{"compound": "trigonal Cd1 Mg5 S5 Se1", "space_group": "P3m1", "method": "r2SCAN", "G_VRH [GPa]": 19.54, "Young's modulus E in the Hill approximation [GPa]": 52.78, "elastic stiffness coefficient c11 [GPa]": 87.11, "elastic stiffness coefficient c12 [GPa]": 48.85, "elastic stiffness coefficient c13 [GPa]": 42.05}
{"compound": "ε-dititanium nitride", "space_group": "P4_2/mnm", "system": "-4.5% axial strain along [001] at fixed cross-section", "method": "OFR2", "DOS within ~0.2 eV of EF [states/eV per atom]": 0.451, "E_strain [meV per atom]": 38.99, "uniaxial tensile stress (negative in compression) [GPa]": -23.96}
{"compound": "monoclinic F2 H2 O1 V2", "space_group": "C2/c", "method": "HSE06", "maximum local spin moment [μB]": 1.569}
{"compound": "ilmenite-type manganese metagermanate", "system": "(0001)-plane biaxial strain: -1.5%", "experiment": "unstrained MnGeO3 (Pbca): volume = 12.07 Å³/atom (diffraction)", "method": "PBEsol", "average volume per atom [Å3/atom]": 10}
{"compound": "orthorhombic Ta1 W7", "space_group": "Immm", "method": "HSE06", "ΔHf [eV atom⁻¹]": -0.1}
{"compound": "Pb3SnS2Se2", "space_group": "Pmm2", "system": "+1.5% uniaxial strain along [100]", "method": "HSE06", "calculated Eg [eV]": 0.4}
{"compound": "tetragonal Cu3 Ti1 Zr2", "space_group": "P4/mmm", "method": "r²SCAN+rVV10", "DOS within ~0.2 eV of EF [states/eV per atom]": 0.632, "spin polarization around the Fermi energy [%]": 6.07, "maximum local spin moment [μB]": 0.646}
{"compound": "orthorhombic zirconium(IV) nitride", "space_group": "Pnma", "experiment": "Zr3N4 (cubic (c-Zr3N4), I-43d): band gap = 1.6 eV", "method": "LDA", "calculated minimum direct energy gap [eV]": 1.014}
{"compound": "rhombohedral Cu3 Se2", "space_group": "R32", "system": "at 8 gigapascals", "method": "OFR2", "DOS within ~0.2 eV of EF [states/eV per atom]": 0.815}
{"compound": "monoclinic K2 Nb1 O6 Ta1", "space_group": "Cm", "method": "PBEsol", "CBM effective mass [m0]": 0.50}
{"compound": "Ba2Ge2AsP3", "space_group": "C2", "system": "+1.6% uniaxial strain along [001], other dimensions held", "method": "HSE06", "calculated minimum direct energy gap [eV]": 1.405, "E_strain [meV per atom]": 2.091, "uniaxial tensile stress (negative in compression) [GPa]": 1.600}
{"compound": "rhombohedral Al2 As5 B1 Ga2", "space_group": "R3m", "system": "uniaxial strain ∥ [0001]: -2.4%", "method": "HSE06", "average volume per atom [Å3/atom]": 21}
{"compound": "rhombohedral Ge3 Ta5 Ti1", "space_group": "R3", "method": "PET-OMat-S (machine-learned potential)", "average volume per atom [Å3/atom]": 18}
{"compound": "tetragonal H4 N2 Yb1", "space_group": "I4_1/amd", "method": "DD-r²SCANH", "remark": "4f levels left out", "calculated Eg [eV]": 5.5}
{"compound": "tetragonal Bi1 Ni1 Pd6", "space_group": "P4/mmm", "method": "HSE06", "DOS within ~0.2 eV of EF [states/eV per atom]": 0.404, "spin polarization around the Fermi energy [%]": -28.45, "maximum local spin moment [μB]": 1.536}
{"compound": "monoclinic Au4 La3 Si4 Y1", "space_group": "C2/m", "method": "r2SCAN", "average volume per atom [Å3/atom]": 23}